First-principles data

We ran DFT-r2SCAN on Cu2La2O5 (Pbam) and found that its unit-cell edge length a is 5.444 angstrom, its b is 10.50 angstrom and its cell parameter along the c axis is 3.891 angstrom. As measured, it has a = 5.535, b = 10.449, c = 3.873 Å (10 K, diffraction, on the paper's own axes).

When a (11-20) film of RuCu (about 8 Å thick, with Co for the outermost Ru) is calculated with DFT-PBEsol, the vacuum work function is 4.53 eV.

We ran DFT-r2SCAN on a neutral Sc vacancy in Sc2IrNi3 (R-3m) (24-atom cell) and found that its average outward relaxation of the first-neighbor shell around the defect is -0.053 angstrom and its max. displacement of host atoms is 0.525 angstrom.

We ran DFT-PBEsol on InNi3Mg2 (P63/mmc) and found that its volume is 14.8 Å³/atom.

We ran mBEEF on a neutral Cd vacancy (next to 4 Te) in Cd6STe5 (C222) (24-atom cell, from the pure elements) (remark: doubtful: it includes the strain energy of another functional's geometry) and found that its defect formation energy is 2.98 eV.

We ran DFT-r2SCAN on a neutral vacant titanium site (site 2 of 2) in VTi3O8 (Immm) (pure-element reservoirs, 36-atom supercell) (remark: doubtful: it includes the strain energy of another functional's geometry) and found that its defect formation energy is 10.39 eV.

We ran DFT-r2SCAN on a (110) slab of ZrSc4 (I4/m) (t_film = 5.1 Å) and found that its vacuum work function is 2.99 eV.

We ran DFT-PBEsol on a neutral Sr vacancy in Sr2Au4AgSn3 (P-4m2) (30-atom cell, from the pure elements) and found that its defect formation energy is 3.33 eV.

We ran DFT-r2SCAN on hafnium on the tungsten site in sanmartinite (zinc tungsten oxide) (1 out of 4) and found that its theoretical largest energy gap near the Fermi level is 3.408 eV and its theoretical occupied-unoccupied gap is 0.000 eV.

We ran DFT (LDA) on a (100) slab of silver antimony disulfide (AgSbS2) (P2/c) (t_film = 9.8 Å) and found that its EA is 4.46 eV.

We ran rev-vdW-DF2 on gold on the platinum site in CuPtPS2 (Cmc21) (1 out of 6) and found that its theoretical occupied-unoccupied gap is 0.000 eV.

We ran DFT-PBEsol on F substituting for C (site 3 of 3) in Ta4Cr3C7 (R3) (7.14% F) and found that its density of electronic states g(E) within roughly 0.4 eV on either side of the Fermi level is 0.496 states/eV per atom, its spin polarisation in the vicinity of the Fermi level is 15.76 %, its net μ_spin per cell is 7.126 Bohr magnetons and its maximum spin magnetic moment on a single atom is 1.531 Bohr magnetons.

We ran DFT-HSE06 on a (010) slab of Hg3SSe2 (Cc) (t_film = 19.3 Å) and found that its EA is 5.14 eV.

We ran rMS-RPBEl on Al2In3Sb5 (I-4m2) (remark: doubtful: it includes the strain energy of another functional's geometry) and found that its ΔH_f is -0.12 eV atom⁻¹.

When a (11-20) slab of Sc2SbS (R3m) (t_film = 9.3 Å) is calculated with r²SCAN+SOC, the surface energy per unit area is 0.96 J m⁻².

When a (110) slab of GaRhRuZr (F-43m) (t_film = 11.0 Å) is calculated with PET-OMat-S (machine-learned potential), the surface energy per unit area is 1.84 J m⁻².

When a (100) slab of SnMgP (P4/nmm) (t_film = 17.5 Å) is calculated with DFT (LDA), the theoretical band-gap energy is 0.00 eV.

We ran DFT-PBEsol on potassium on the calcium site in fluorite calcium difluoride (25% K substitution) and found that its theoretical largest energy gap near the Fermi level is 7.011 eV and its theoretical occupied-unoccupied gap is 0.000 eV. Experiment gives undoped CaF2 (Fm-3m) a band gap of 12.1 eV.

We ran r²SCAN+rVV10 on a 2D form of TiHf2Se4Te2 (Cm) (1L) and found that its vacuum work function is 5.09 eV.

We ran DFT-PBEsol on Al7NiCo4Pt2 (Pm) and found that its volume is 12.3 Å³/atom.

When NbW4S10 (Cm) is calculated with r²SCAN+D3(BJ)+SOC, the density of electronic states g(E) within roughly 0.4 eV on either side of the Fermi level is 0.213 states/eV per atom.

When PdRh2Mg6 (P-3m1) is calculated with DFT-PBEsol, the volume is 16.6 Å³/atom.

We ran BEEF-vdW on ZnNb13Ba2O18 (Fmm2) and found that its density of electronic states g(E) within roughly 0.4 eV on either side of the Fermi level is 0.311 states/eV per atom.

When ruthenium on the aluminum site in 2H-copper(I) aluminate (P63/mmc) (12.5% Ru substitution) is calculated with DFT-HSE06 (remark: doubtful), the theoretical largest energy gap near the Fermi level is 1.853 eV.

When the neutral rhenium self-interstitial in RePbF6 (R-3) (supercell of 32 atoms) is calculated with DFT-r2SCAN (remark: doubtful), the net μ_spin per cell is 9 Bohr magnetons and the maximum spin magnetic moment on a single atom is 1.758 Bohr magnetons.

We ran Stillinger-Weber (force field) on cadmium(II) selenide (CdSe) (P42/mnm) and found that its volume is 30.1 Å³/atom. As measured, CdSe (P63mc) has a volume of 28.05 Å³/atom (diffraction).

When Sc2LuRb3Po6 (C2/m) is calculated with DFT-PBEsol (remark: doubtful: it relaxed to a cell whose proportions differ from the given one's by over 8%), the longitudinal sound velocity v_l (polycrystalline) is 2.704 km s⁻¹, the transverse sound velocity v_t of the polycrystalline aggregate is 1.547 km s⁻¹ and the Debye temperature from elastic constants is 154.8 K.

When LaCoC (P21/c) is calculated with PBEsol+DMFT, the theoretical band-gap energy is 0.00 eV.

We ran r²SCAN+rVV10 on a sheet of SnZnSSe (P3m1) (1 layer) and found that its ΔH_f is -0.52 eV atom⁻¹.

When a (100) slab of NiPd6Co2 (Fmmm) (t_film = 3.8 Å) is calculated with DFT-HSE06 (remark: doubtful: the cells may be in different spin or electronic states, so their differences needn't come from the stated change), the density of electronic states g(E) within roughly 0.2 eV on either side of the Fermi level is 0.271 states/eV per atom, the spin polarisation in the vicinity of the Fermi level is 3.07 % and the maximum spin magnetic moment on a single atom is 2.552 Bohr magnetons.

We ran DFT-r2SCAN on a (11-20) slab of Ga2RuCa (R-3m) (t_film = 6.3 Å) and found that its density of electronic states g(E) within roughly 0.2 eV on either side of the Fermi level is 0.740 states/eV per atom.

When a (100) slab of HgCs2ClBr3 (Immm) (t_film = 8.2 Å) is calculated with DFT-HSE06, the VBM depth below vacuum is 5.71 eV.